InAl<sub>3</sub>As<sub>4</sub> in #156 | DFT-HSE06 | theoretical band gap: 1.8 eV
rock-salt PbSe in #225, -1.2% uniaxial strain along [111] | B3LYP | theoretical smallest valence-to-conduction band gap at the same k-point: 1.431 eV | E<sub>strain</sub>: 0.779 meV per atom | tension-positive uniaxial stress: -0.604 GPa [experiment: unstrained PbSe (rocksalt, Fm-3m): smallest direct gap = 0.29 eV (300 K)]
HfPtCuIn in F-43m | WC | density of states within about 0.2 eV of the Fermi energy: 0.372 states/eV per atom | mean Fermi speed: 4.695 10⁵ m/s
TaPt<sub>2</sub> in #71 | DFT (LDA) | cell volume per atom: 15 Å3/atom [experiment: TaPt2 (Cmcm): volume = 15.90 Å³/atom (diffraction)]
GeSnO<sub>4</sub> in #14 | PBEsol0+SOC | theoretical band gap: 3.7 eV
MoCr<sub>7</sub> in #139 | DFT-r2SCAN (remark: doubtful: a missing or small moment may come from starting with too little spin, or none) | formation energy: 0.3 eV/atom
MgHg<sub>2</sub>Zn<sub>3</sub>Te<sub>6</sub> in #156 | DFT-PBEsol | bulk modulus K: 44 GPa
RbMgBiCl<sub>6</sub> in #149 | DFT-r2SCAN | effective mass of electrons: 1.38 m_0
Sr<sub>2</sub>Sc in #166 | DFT-r2SCAN | in-plane ρλ product: 17.73 10⁻¹⁶ Ω m² | (ρλ)_c: 20.71 10⁻¹⁶ Ω m²
wurtzite BeTe, +0.75% biaxial strain in the (11-20) plane | GW (G₀W₀@r2SCAN) | theoretical smallest valence-to-conduction band gap at the same k-point: 3.915 eV [experiment: unstrained BeTe (zinc blende, F-43m): smallest direct gap = 4.1 eV (300 K, optical reflection)]
Ti<sub>3</sub>CoPt<sub>2</sub>Ge<sub>3</sub> in #155 | DFT-HSE06 | transverse acoustic velocity v<sub>T</sub> in polycrystalline form: 2.901 km/s | θ<sub>D</sub>^el: 395.7 K
Ga3B4P7 in I-4m2 | DFT-PBEsol | theoretical band gap: 0.3 eV